| formula | symmetry | theory | remark | mean atomic volume [Å³ per atom] | experiment |
|---|---|---|---|---|---|
| Hf5ZrGa2O2 | #38 | SevenNet-l3i5 (machine-learned potential) | - | 16.9 | - |
| Nb3MoAl2C2 | #156 | PBEsol | - | 14.0 | - |
| W3Mo2S6Se4 | Cm | PET-OMat-S+D3(BJ) (machine-learned potential) | - | 18.5 | - |
| Ba3WO6 | #12 | PBEsol | - | 16.6 | - |
| Ba2Mg5Ag5 | #47 | r²SCAN | - | 24.8 | - |
| pyrite-type FeTe2 | Pa-3 | PBEsol | - | 19.6 | FeTe2 (Pnnm): volume = 21.44 Å³/atom (diffraction) |
| NbCrS5 | #11 | r²SCAN+rVV10 | - | 18.7 | - |
| ZnSnBiSb | #9 | r²SCAN | - | 33.1 | - |
| In8Ga4Sb5P7 | #5 | r²SCAN | - | 27.4 | - |
| Ti3Mo2Al | #123 | EAM (force field) | doubtful: it relaxed to a cell whose proportions differ from the given one's by over 8% | 16.9 | - |
| Hf4NiPd7Sn4 | #215 | HISS | - | 17.2 | - |
| Ni2PdSn4 | #12 | HISS | - | 18.7 | - |